Computed values

Crystal & Symmetry & System & Functional & Remark & Result & lab value \\
\hline
AlBNP & #187 & uniaxial strain ∥ [11$\bar{2}$0]: +1% & RPBE+D3 & - & volume per atom 14.6 Å³/atom & - \\
full-Heusler Ga$_2$RhLi & - & - & DFT-PBEsol & - & formation energy -0.57 eV per atom & - \\
rock-salt HfC & Fm-3m & - & DFT-PBE & without LO-TO splitting & top zone-centre optical mode 425 cm^-1 & - \\
InAl2BAs4 & R3m & - & DFT-PBEsol & doubtful: it includes the strain energy of another functional's geometry & formation energy -0.06 eV per atom & - \\
AuIrLa$_2$Si$_2$ & #44 & +3% strain along the [100] axis, no transverse cell relaxation & PET-OMAD-S (machine-learned potential) & - & E$_{strained}$ − E$_{unstrained}$ 7.833 meV/atom; applied uniaxial stress (σ > 0 for tension) 3.794 GPa & - \\
GeSn2N4 & Pm & - & HSE06@PBE & - & calculated minimum vertical band gap 1.677 eV & - \\
TiZrN$_2$ & #123 & under an applied pressure of 3 GPa & DFT-PBEsol & without LO-TO splitting & top zone-centre optical mode 591 cm^-1 & - \\
alpha-iron phosphate & #152 & - & optB88-vdW & not the ground state & volume per atom 12.9 Å³/atom & volume = 13.62 Å³/atom (173 K, diffraction) \\
SnPbNCl & #160 & - & PET-MAD-S 1.6 (machine-learned potential) & - & G$_{VRH}$ 13.60 GPa; modulus of elasticity (Hill average) 35.89 GPa; C11 62.41 GPa; C12 32.55 GPa; C13 21.21 GPa; C33 38.36 GPa & - \\
GaInAsSb & #160 & keeping the InGaPSb lattice & PET-OMat-S (machine-learned potential) & without LO-TO splitting & top zone-centre optical mode 247 cm^-1 & - \\
In5AlN3Sb3 & Pm & - & DFT (LDA) & - & D(E) averaged from about 0.4 eV below to about 0.4 eV above E$_F$ 0.227 states/eV per atom & - \\
Cu2O & Pn-3m & - & DFT-PBEsol & doubtful & polycrystalline transverse sound velocity 0.947 km s⁻¹; Debye temperature from elastic constants 138.4 K & Debye temperature = 188 K \\